Simulation summary

r²SCAN gives scandium aluminum indium nitride (Sc₃AlIn₂N₆) in Cm, No. 8 a calculated largest E_g near the Fermi energy of 1.800 eV and a calculated energy of the lowest unoccupied state relative to the highest occupied state of 1.800 eV. PBE+D3(BJ) predicts that a neutral vacant In site (Va_In) (site 1 of 3) in ordered In₀.₇₅Ga₀.₂₅Te₀.₅Se₀.₅ in P3m1, No. 156 (32-atom simulation cell) (remark: doubtful: the moment doesn't fit the electron count, so bands are partly filled on this k-mesh) has a total spin magnetic moment of the cell of 0.555 μ_B and a maximum local spin moment of 0.038 μ_B. GGA-PBE predicts that PdCo₃Ni₃AgIn₄ in Pm, No. 6 has a mean atomic volume of 17.1 Å³ per atom. PBE+D3(BJ) gives zirconium molybdenum oxide (ZrMo₂O₈) in P3̄m1, No. 164 a mean atomic volume of 16.1 Å³ per atom. In the lab, ZrMo2O8 (C2/c) shows a volume of 13.00 Å³/atom (diffraction).